Computed values

Experimentally, unstrained VNi2 (Immm) has a volume of 11.57 Å³/atom (diffraction). When Pt2Mo-type VNi2 (space group Immm) (-2% uniaxial strain along [010]) is calculated with MACE-MPA-0 (machine-learned potential), the average volume per atom is 11.5 Å3/atom.
When NbMoS2Se2 (space group P3m1) is calculated with GFN1-xTB (tight binding) (remark: doubtful: it relaxed to a cell whose proportions differ from the given one's by over 8%), the average volume per atom is 17.6 Å3/atom.
When CsLuS2 (space group P63/mmc) (+1.5% biaxial strain in the (0001) plane) is calculated with PET-OMAD-S+D3(BJ) (machine-learned potential), the average volume per atom is 26.1 Å3/atom.
We ran SevenNet-0 (machine-learned potential) on MgCuZn (space group Imma) and found that its average volume per atom is 15.4 Å3/atom.
When Ca2FeSbO6 (space group P2_1/m) (at 3 gigapascals) is calculated with DFT-PBE (remark: not the ground state), the average volume per atom is 11.8 Å3/atom.
When InAlPSb (space group R3m) is calculated with SevenNet-0 (machine-learned potential), the average volume per atom is 27.4 Å3/atom.
We ran RPBE on SnC2O6 (space group C222) and found that its average volume per atom is 12.6 Å3/atom.
When Ga2B3N3As2 (space group Cm) (at 6 gigapascals) is calculated with DFT-PBEsol, the average volume per atom is 10.7 Å3/atom.
We ran DFT-PBE on Pr2Fe4Ge5 (space group Ibam) and found that its average volume per atom is 17.5 Å3/atom.
When Ti2NbVN4 (space group Pmmm) ((001) biaxial strain, ε = -2%) is calculated with DFT-PBEsol, the average volume per atom is 9.2 Å3/atom.
When Ta2S5 (space group I4/mmm) is calculated with DFT-PBE, the average volume per atom is 34.4 Å3/atom.
When zinc-blende HfC (space group F-43m) (-1.2% uniaxial strain along [111]) is calculated with rev-vdW-DF2, the average volume per atom is 15.5 Å3/atom.
When Eu2Cu6P5 (I4/mmm) is measured, the volume is 15.72 Å³/atom (293 K, diffraction). We ran PBE+U on Eu2Cu6P5 (space group I4/mmm) and found that its average volume per atom is 15.8 Å3/atom.
We ran PET-OMAD-S+D3(BJ) (machine-learned potential) on InBAsP (space group Pmn2_1) ((001) biaxial strain, ε = -2.4%) and found that its average volume per atom is 17.6 Å3/atom.
When RuS2 (Pa-3) is measured, the volume is 14.72 Å³/atom (diffraction). We ran PBE+D3(BJ) on RuS2 (space group Pnnm) and found that its average volume per atom is 15.1 Å3/atom.
We ran DFT-PBE on HfSi3O8 (space group C2/m) and found that its average volume per atom is 9.1 Å3/atom.
When B2 PdIn is calculated with DFT-PBEsol, the average volume per atom is 17.1 Å3/atom.
We ran PET-OMat-S (machine-learned potential) on HfTa2W2C5 (space group Imm2) and found that its average volume per atom is 11.1 Å3/atom.
When ordered Ge0.5Sn0.5O2 (space group P6_3) is calculated with SevenNet-0 (machine-learned potential), the average volume per atom is 21.4 Å3/atom.
We ran optB88-vdW on RbPbI2Br (space group Pmmm) and found that its average volume per atom is 44.2 Å3/atom.
When V4C3Si (space group P63/mmc) is calculated with DFT-r2SCAN, the average volume per atom is 10.1 Å3/atom.
We ran SevenNet-0 (machine-learned potential) on Zn2PtGa (space group F-43m) and found that its average volume per atom is 15.3 Å3/atom.
We ran DFT-PBE on CdNaO2 (space group P4/mmm) and found that its average volume per atom is 12.9 Å3/atom.
We ran DFT-PBE on ordered In0.5Ga0.5N (space group R-3m) and found that its average volume per atom is 11.4 Å3/atom.